| Compound | Symmetry | System | Theory | Bulk modulus [GPa] | expt. |
|---|---|---|---|---|---|
| rock-salt LiCl | Fm-3m | - | DFT (PBE) | 32 | bulk modulus 29.8 GPa (rocksalt, 293 K) |
| ordered BaTe₀.₂₅S₀.₇₅ | Pm3̄m | - | DFT (PBEsol) | 41 | - |
| NbVRuC | P-6m2 | - | DFT (PBEsol) | 263 | - |
| ordered Sc₀.₅In₀.₅N | P4/nmm | - | SevenNet-0 (machine-learned potential) | 180 | - |
| AlN₄Sc₂Y | Cmmm | - | PET-OMAD-S+D3(BJ) (machine-learned potential) | 210 | - |
| 4H-Au | - | - | DFT (PBEsol) | 177 | Au (fcc, Fm-3m): bulk modulus 167 GPa (ultrasonic) |
| Pb₂SSnTe₂ | P3̄m1 | - | DFT-LDA | 54 | - |
| LiScS2 | R-3m | - | DFT (PBEsol) | 60 | - |
| GaInN₃Sc | P3m1 | +0.75% biaxial strain in the (0001) plane | DFT (PBEsol) | 194 | - |
| GeMgSc | P6₃/mmc | - | DFT (PBEsol) | 75 | - |
| ordered CdS₀.₅Te₀.₅ | R3m | - | DFT (PBEsol) | 49 | - |
| ordered Cd₀.₅Zn₀.₅S₀.₅Se₀.₅ | P3m1 | - | PET-OMAD-S (machine-learned potential) | 61 | - |
| Ba₃Cd₂Zn | P3̄m1 | - | PET-OMAD-S (machine-learned potential) | 23 | - |
| GaN₃Sc₂ | I4/mmm | - | DFT (PBEsol) | 211 | - |
| MoW3 | Fm-3m | - | PET-OMAD-S (machine-learned potential) | 287 | - |
| Al₃PSb₂ | I4̄m2 | - | DFT (PBEsol) | 62 | - |